Q: What does PET-OMAD-S (machine-learned potential) give for GaInNAs in P3m1, no. 156?
A: The bulk modulus B is 88 GPa.

Task: estimate the PBE result for V substituting for W in tetragonal WSi2 in I4/mmm (under -2.4% of biaxial strain in the (001) plane, 1 in 9).
Answer: a 3.152 Å, unit cell dimension c 7.925 Å, average distance from the dopant site to its 10 nearest neighbors 2.569 Å and relative change in volume per atom -0.152 %

Q: What does PBEsol give for a (100) slab of Zr<sub>5</sub>C<sub>2</sub>N<sub>3</sub> in C2/m, no. 12 (10.9 Å film)?
A: The surface formation energy is 2.11 J/m².

Q: What does PBEsol+D3(BJ) give for the (110) surface of beta-HgS in F-43m (16.7 Å film)?
A: The surface formation energy is 0.53 J/m².

Measurements on GaTh2 (I4/mcm) find a = 7.481, c = 5.95 Å (diffraction).
Q: What does r2SCAN give for GaTh<sub>2</sub> in I4/mcm, no. 140?
A: The a is 7.546 Å and the unit cell dimension c is 5.848 Å.

Task: estimate the MACE-MPA-0 (machine-learned potential) result for WZrN<sub>2</sub> in P-6, no. 174.
Answer: mean atomic volume 11.6 Å³ per atom

Task: estimate the LDA result for a (001) slab of cotunnite-type lead(II) fluoride (7.6 Å film).
Answer: EA 2.24 eV

Q: What does PBE give for a (111) slab of B32 ZnLi (17.8 Å film)?
A: The work function is 2.79 eV.

Q: What does LDA give for InAl<sub>3</sub>O<sub>6</sub> in R3, no. 146?
A: The static dielectric constant ε<sub>0</sub> is 11.1.

Q: What does PET-MAD-S 1.6 (machine-learned potential) give for In<sub>2</sub>Al<sub>4</sub>PAs<sub>5</sub> in Pm, no. 6?
A: The mean atomic volume is 24.2 Å³ per atom.

Task: estimate the r2SCAN result for a (11-20) slab of GaInSb<sub>2</sub> in P3m1, no. 156 (6.7 Å film).
Answer: ionisation energy 5.09 eV

Q: What does PBE give for W<sub>3</sub>TaGeSi<sub>7</sub> in Cm, no. 8?
A: The DOS within ~0.4 eV of E<sub>F</sub> is 0.221 states/eV per atom.